First-principles data

Q: What does r²SCAN+rVV10 shifted to the HSE06 gap give for C32H22Cl2N2O4Pd (P-1)?
A: The n(0) is 1.89, the ε_inf is 3.56, the refractive index n (λ = 589 nm) is 1.97, the long-wavelength refractive-index anisotropy is 0.393, the birefringence at 589 nm is 0.470 and the Abbe number Vd is 13.

Task: estimate the DFT (r2SCAN) result for Au3Ga4PtSr2 (P-4m2).
Answer: optical reflectivity R at 450 nm 62 %, optical reflectivity R at 550 nm 70 %, optical reflectivity R at 633 nm 70 % and optical reflectivity R at 650 nm 70 %

Task: estimate the DFT (r2SCAN) result for LaNiAsN (P4/nmm).
Answer: average La Bader charge 1.77 e, average Ni Bader charge -0.04 e, average As Bader charge -0.08 e and average N Bader charge -1.65 e

Task: estimate the DFT (r2SCAN) result for orthorhombic cobalt ditelluride (Pnnm).
Answer: average Bader volume of Co 12.7 Å³ and average Bader volume of Te 27.2 Å³

Task: estimate the DFT (r2SCAN) result for Pt3Sc2Y (P4/mmm).
Answer: bare conduction-electron plasma energy Ep 6.42 eV, lowest principal unscreened plasma frequency 5.72 eV, position of the lowest plasmon resonance 11.68 eV, Q_LSP (−ε′/ε″) at 633 nm 0.62, αs (opaque sample) 37 % and daylight transmittance of a 10 nm film 44 %

Task: estimate the DFT (r2SCAN) result for AgCrSe2 (P63/mmc).
Answer: Pugh's ductility index (B/G) 3.96, longitudinal sound velocity vL 3.81 km s⁻¹, shear sound velocity 1.65 km s⁻¹, vm 1.87 km s⁻¹, Debye temperature TD 196 K and minimum lattice thermal conductivity 0.49 W/(m K)
As measured, AgCrSe2 (R3m) has a longitudinal speed of sound of 3.651 km/s (295 K, ultrasonic pulse-echo), a transverse speed of sound of 1.78 km/s (at room temperature, by the ultrasonic pulse-echo method), a mean speed of sound of 2.003 km/s (295 K, Debye average of pulse-echo speeds of sound) and a Debye temperature of 172 K (polycrystal, from elastic constants, from pulse-echo speeds of sound at room temperature).

Q: What does DFT (r2SCAN) give for LiNbO3 (P21/c)?
A: The formation energy is -2.77 eV atom⁻¹.
Measurements on LiNbO3 (rhombohedral, R3c) find a formation enthalpy of -1342 kJ/mol (powder, 298 K, oxide melt solution calorimetry with thermochemical cycle).

Q: What does DFT (r2SCAN) give for ordered PdGa0.5Al0.5 (P21)?
A: The Vzz(Ga) is -5.31 ×10²¹ V/m², the EFG asymmetry (Ga) is 0.20, the absolute value of the nuclear quadrupole coupling constant of gallium is 22.0 MHz, the highest ν_NQR(Ga) is 11.1 MHz, the Vzz(Al) is -1.90 ×10²¹ V/m² and the EFG asymmetry (Al) is 0.15.

Q: What does DFT (r2SCAN) give for potassium nitrite (Cm)?
A: The electron effective mass for density of states calculations is 15 m0, the effective DOS Nc (T = 300 K) is 1.5e+21 per cm³, the energy offset of the second conduction band from the first is 2.89 eV, the hole mass is 4.2 m0, the DOS effective mass m*_DOS (holes) is 6.9 m0 and the effective valence band density of states (300 K) is 4.5e+20 per cm³.

Q: What does DFT (r2SCAN) give for ruthenium-99 Mössbauer spectra of RhRuScZr (F-43m)?
A: The Ru Mössbauer isomer shift with respect to ruthenium metal is -0.09 mm/s and the e²qQ for Ru is 0.00 mm/s.

Q: What does DFT (r2SCAN) give for P4Pd (P21/c)?
A: The number of electrons in occupied 4d states per Pd atom is 9.1, the DOS-weighted average of E − EF over occupied Pd 4d states is -4.26 eV, the number of electrons in occupied 3p states per P atom is 3.4 and the DOS-weighted average of E − EF over occupied P 3p states is -5.34 eV.

Task: estimate the DFT (r2SCAN) result for Cu2MnS2Se2Sn (C2).
Answer: net magnetization 0.00 μ_B/atom

Task: estimate the DFT (r2SCAN) result for PuOs2Si2 (I4/mmm).
Answer: bare conduction-electron plasma energy Ep 3.46 eV, lowest principal unscreened plasma frequency 3.40 eV, position of the lowest plasmon resonance 18.25 eV, αs (opaque sample) 49 %, daylight transmittance of a 10 nm film 34 % and spectral width of the hyperbolic regime 0.00 eV

Q: What does DFT (r2SCAN) give for Ca2O6RuSn (P21/c)?
A: The average Bader volume of Ca is 11.3 Å³, the average Bader volume of Sn is 9.8 Å³, the average Bader volume of Ru is 10.8 Å³ and the average Bader volume of O is 12.7 Å³.

Task: estimate the DFT (r2SCAN) result for O8Sn3Zn2 (C2/m).
Answer: electron mass parallel to the b-axis 0.25 m0, electron mass 4° off the c-axis 0.26 m0 and electron effective mass m* along a direction tilted 4° from the reciprocal axis a* 0.30 m0

Q: What does DFT (r2SCAN) give for BNZr4 (Imma)?
A: The volume-normalized absorption cross section of a small nanosphere in water (400–700 nm) is 20 μm²/μm³ and the volume-normalized absorption cross section of a small nanosphere in water (700–1350 nm) is 5.2 μm²/μm³.

Task: estimate the DFT (r2SCAN) result for Pt3RhSn4Sr2 (P-4m2).
Answer: ħω_p 4.26 eV, root-mean-square Fermi velocity 5.52 ×10⁵ m/s, bulk resistivity × electron mean free path 15.4 ×10⁻¹⁶ Ω m², minimum plasma frequency 2.54 eV, highest plasma frequency ωp in any direction 4.90 eV and ρλ along the most favorable axis 11.3 ×10⁻¹⁶ Ω m²

Q: What does r²SCAN+U give for CoFeCrO4 (P4122)?
A: The average Co Bader charge is 1.38 e, the average Fe Bader charge is 1.90 e, the average Cr Bader charge is 1.86 e and the average O Bader charge is -1.28 e.

Task: estimate the DFT (r2SCAN) result for Fe2RhPt8 (C2/m).
Answer: average Bader volume of Fe 9.5 Å³, average Bader volume of Rh 13.7 Å³ and average Bader volume of Pt 16.2 Å³

Task: estimate the DFT (r2SCAN) result for CuPtSr2 (P21/m).
Answer: formation energy -0.54 eV atom⁻¹

Task: estimate the DFT (r2SCAN) result for Ir2La6PtRh (R3).
Answer: formation energy -0.79 eV atom⁻¹

Task: estimate the r²SCAN shifted to the HSE06 gap result for Ca2Hf3O8 (C2/m).
Answer: direct-transition absorption onset at α = 1 × 10⁴ cm⁻¹ 6.29 eV, theoretical energy difference ΔE (absorption onset minus band gap) 0.46 eV, direct-transition absorption onset at α = 10 × 10⁴ cm⁻¹ 6.41 eV, direct absorption coefficient at 589 nm 0.00 per μm and ideal PCE at 0.5 μm absorber thickness (direct transitions only) 0.0 %

Task: estimate the r²SCAN+rVV10 result for HfSe3 (Cmcm).
Answer: effective mass of electrons in the layer plane 0.25 m0, electron effective mass for density of states calculations 1.2 m0, effective DOS Nc (T = 300 K) 3.5e+19 per cm³, energy offset of the second conduction band from the first 0.24 eV, hole mass 0.62 m0 and hole effective mass parallel to the layers 0.47 m0
As measured, HfSe3 (P21/m) has a hole mass of 1.17 m_e (along a, nano-ARPES).

Task: estimate the DFT (r2SCAN) result for CuGa3La2 (P-6m2).
Answer: atomic volume 23.3 Å3/atom